{"formula": "CaHf2S6Sn", "sg": "C2/m", "case": "(0 0 1) facet", "xc": "r²SCAN+rVV10", "surface energy σ [J/m²]": 0.23}
{"formula": "F10Ni6O", "sg": "P-1", "xc": "r²SCAN+U", "crystallographic density Dx [g/cm3]": 4.92, "E_compound − E_competing phases [meV atom⁻¹]": 50}
{"formula": "O5VW", "sg": "C2/m", "case": "(0 0 1) facet", "xc": "r²SCAN+U+rVV10", "ionization potential (IP) [eV]": 7.22}
{"formula": "I7In2K2RbTl2", "sg": "I4/mmm", "xc": "HSE06", "calculated minimum direct energy gap [eV]": 2.59, "calculated band gap in the presence of spin-orbit coupling [eV]": 2.30, "crystallographic density Dx [g/cm3]": 4.40, "E_compound − E_competing phases [meV atom⁻¹]": 7}
{"formula": "wurtz-stannite Ag2CdS4Si", "xc": "r²SCAN", "calculated band-gap energy [eV]": 1.52, "measured": "band gap = 2.56 eV (powder, diffuse reflectance)"}
{"formula": "Hg2In3S12ScSn2", "sg": "Imm2", "xc": "r²SCAN+rVV10", "shear elastic modulus [GPa]": 21, "tensile modulus [GPa]": 57}
{"formula": "Zr5Ir3Au7", "sg": "Cmcm", "xc": "r²SCAN", "shear elastic modulus [GPa]": 62, "tensile modulus [GPa]": 167}
{"formula": "O4SbSc", "sg": "I4_1md", "xc": "r²SCAN", "shear elastic modulus [GPa]": 95, "tensile modulus [GPa]": 245}
{"formula": "AuF47Sb16", "sg": "P1", "case": "(1 1 0) facet", "xc": "r²SCAN+rVV10", "surface energy σ [J/m²]": 0.27}
{"formula": "GaAl4Sb5", "sg": "Cmc21", "xc": "r²SCAN+rVV10", "E_form [eV/atom]": -0.22}
{"formula": "K3O4Sb", "sg": "P-1", "xc": "r²SCAN+rVV10", "volume per atom [Å3/atom]": 17.5}
{"formula": "Cl16Li12Si", "sg": "I-43m", "xc": "r²SCAN", "E_form [eV/atom]": -1.89}